DFT results

rock-salt titanium monoboride [Fm-3m] was studied in DFT (r2SCAN), where its cell volume per atom equals 11.6 Å3/atom. Experimentally, TiB (Pnma) has a volume of 10.67 Å³/atom (diffraction).
Within DFT (r2SCAN), Ge2 O6 Sn1 [C2/c] is found to have a cell volume per atom of 13.3 Å3/atom.
Within DFT (r2SCAN), CaNiBN [P4/nmm] is found to have a cell volume per atom of 11.7 Å3/atom.
Al1 Ga3 N4 [Pmn2$_{1}$] was studied in DFT (r2SCAN), where its cell volume per atom equals 11.1 Å3/atom.
Within DFT (r2SCAN), Fe2Co3Ge [P-3m1] is found to have a cell volume per atom of 11.6 Å3/atom.
V6FeSi [Pm-3] was studied in DFT (r2SCAN), where its cell volume per atom equals 12.6 Å3/atom.
AgCuIn2Se4 [I-4] was studied in r2SCAN+rVV10, where its cell volume per atom equals 25.8 Å3/atom.
Within DFT (r2SCAN), N1 V54 [P-4m2] (no spin) is found to have a cell volume per atom of 13.2 Å3/atom.
Within DFT (r2SCAN), cesium dicyanamide (CsC$_{2}$N$_{3}$) [Pbcm] is found to have a cell volume per atom of 20.8 Å3/atom.
Within r2SCAN+rVV10, Y5Pt3 [P63/mcm] is found to have a cell volume per atom of 23.6 Å3/atom.
Sr(C$_{3}$HO$_{4}$N$_{4}$)$_{2}$·4H$_{2}$O [C2/c] was studied in r2SCAN+rVV10, where its cell volume per atom equals 9.7 Å3/atom. Measurements on it find a volume of 10.32 Å³/atom (296 K, diffraction).
Cd1 Mg2 S3 [Cmc2$_{1}$] was studied in hybrid DFT (HSE06), where its cell volume per atom equals 23.6 Å3/atom.
Within DFT (r2SCAN), Rb2 S3 Si1 [C2/m] is found to have a cell volume per atom of 30.0 Å3/atom. Measurements on it find a volume of 29.48 Å³/atom (296 K, diffraction).
Within HSEsol, Be1 Ga16 Mg7 Se16 Te16 [C2] is found to have a cell volume per atom of 27.7 Å3/atom.
Mo1 N1 Zr1 [P4/nmm] was studied in DFT (PBEsol), where its cell volume per atom equals 13.2 Å3/atom.
Hf1 Sc1 Sn1 [P6$_{3}$/mmc] was studied in DFT (r2SCAN), where its cell volume per atom equals 21.6 Å3/atom.
Sr2SmSbO6 [P21/c] was studied in DFT (r2SCAN), where its cell volume per atom equals 14.5 Å3/atom.
Ru1 S32 Ti15 [R-3m] was studied in DFT (r2SCAN), where its cell volume per atom equals 19.5 Å3/atom.
Al1 Nb1 Pd6 [P4/mmm] was studied in DFT (r2SCAN), where its cell volume per atom equals 15.0 Å3/atom.
Within DFT (LDA), rock-salt TiC [Fm-3m] is found to have a cell volume per atom of 9.7 Å3/atom. Experiment gives it a volume of 10.13 Å³/atom (diffraction).
Within DFT (r2SCAN), NiRhSn4 [I422] is found to have a cell volume per atom of 19.2 Å3/atom.
Al1 Co4 Zr1 [F-43m] was studied in DFT (r2SCAN), where its cell volume per atom equals 13.0 Å3/atom.
Within DFT (r2SCAN), wolframite-type MgWO4 [P2/c] is found to have a cell volume per atom of 10.9 Å3/atom. In the lab, it shows a volume of 10.98 Å³/atom (diffraction).
Within r2SCANh, As3 Be8 Ge8 N1 P12 [C2] is found to have a cell volume per atom of 17.1 Å3/atom.
Ag4 Mg1 Sc3 [R-3m] was studied in DFT (r2SCAN), where its cell volume per atom equals 19.5 Å3/atom.
Within DFT (r2SCAN), B53 Be1 Y27 [P-6m2] (no spin) is found to have a cell volume per atom of 12.2 Å3/atom.
Be1 Cu2 Ge1 Te4 [I-42m] was studied in HSE06+D3, where its cell volume per atom equals 24.4 Å3/atom.
Ca8 Na1 O50 Si10 Sm1 Ti10 [P1] was studied in DFT (r2SCAN), where its cell volume per atom equals 11.5 Å3/atom.
B4 Nb2 Ti1 [Immm] was studied in DFT (r2SCAN), where its cell volume per atom equals 10.2 Å3/atom.
Within DFT (r2SCAN), Al2 Cu1 Mn1 [P4/mmm] is found to have a cell volume per atom of 13.3 Å3/atom.
Ba24 O72 Pt3 Sn1 Ti20 [P3m1] was studied in DFT (r2SCAN), where its cell volume per atom equals 13.4 Å3/atom.
Within HSEsol, B3 Be3 F4 Na1 O9 Sr3 [R3m] is found to have a cell volume per atom of 11.3 Å3/atom. When it is measured, the volume is 11.38 Å³/atom (93 K, diffraction).